* D019 Ti3Ga (P63/mmc): r²SCAN volume 16.2 Å³ per atom [expt.: volume 16.54 Å³/atom (diffraction)]
* K3Ca2PdO6 (potassium calcium palladium oxide) (C2/m): HSE calculated least direct gap 0.74 eV
* V(CN2)F (Cmcm): r²SCAN+rVV10 field gradient Vzz (N) -1.97 ×10²¹ V/m², field gradient's asymmetry (N) 0.69, quadrupole coupling size (N) 0.975 MHz, highest NQR line (N) 0.898 MHz, field gradient Vzz (F) -4.90 ×10²¹ V/m², field gradient's asymmetry (F) 0.38
* intermetallic V2RuPt (Cmmm): r²SCAN elastic constant (C11) 399 GPa, elastic constant (C12) 188 GPa, elastic constant (C13) 183 GPa, elastic constant (C22) 335 GPa, elastic constant (C23) 190 GPa, elastic constant (C33) 349 GPa
* CuInTiTe3 (copper indium titanium telluride) (Cmcm): r²SCAN+rVV10 states at the Fermi level 0.16 per eV per atom
* KVO(PO4) (P2_12_12_1): r²SCAN+U magnetisation 0.099 T
* Gd3NbO7 (Cmcm): r²SCAN electrons per atom (filled shells, Gd 5d) 1.1, band centre from the valence band top (filled shells, Gd 5d) -2.61 eV, electrons per atom (filled shells, Gd 4f) 7.1, band centre from the valence band top (filled shells, Gd 4f) -2.35 eV, electrons per atom (filled shells, Nb 4d) 2.5, band centre from the valence band top (filled shells, Nb 4d) -4.02 eV
* Mn5As (manganese arsenide) (Cmmm): r²SCAN shear modulus 50.7 GPa, Young's modulus 124 GPa, Poisson ratio 0.23, density 6.73 g/cm³, hydrostatic bulk modulus 75.1 GPa, universal anisotropy index 0.51
* Ag3TiBr2F6 (C2/m): r²SCAN energy of formation -2.02 eV per atom
* ZrTa2N4 (zirconium tantalum nitride) (Cmcm): r²SCAN mean Bader basin volume (Zr) 10.7 Å³, mean Bader basin volume (Ta) 10.2 Å³, mean Bader basin volume (N) 11.8 Å³
* intermetallic Ba3Sn2Bi3 (C2/m): r²SCAN+rVV10 states at the Fermi level 0.49 per eV per atom
* CaZrCo4P4 (calcium zirconium cobalt phosphide) (P4/mmm): r²SCAN quadrupole coupling size (Zr) 17.3 MHz, highest NQR line (Zr) 5.19 MHz, field gradient Vzz (Co) -2.09 ×10²¹ V/m², field gradient's asymmetry (Co) 0.55, quadrupole coupling size (Co) 21.2 MHz, highest NQR line (Co) 4.41 MHz
* Ba2Cd(HPO4)2(H2PO4)2 (P2_1/c): r²SCAN bulk modulus 60 GPa
* intermetallic YRuZn (Imma): r²SCAN elastic constant (C11) 137 GPa, elastic constant (C12) 83.8 GPa, elastic constant (C13) 118 GPa, elastic constant (C22) 213 GPa, elastic constant (C23) 82.4 GPa, elastic constant (C33) 164 GPa
* La4CuGe3 (lanthanum copper germanide) (Pmm2): r²SCAN magnetisation 0.004 T, spin polarisation at Fermi level 29 %
* Cr3Si-type Nb3Si: r²SCAN permittivity at 633 nm (ε1) 2.1, permittivity at 633 nm (ε2) 25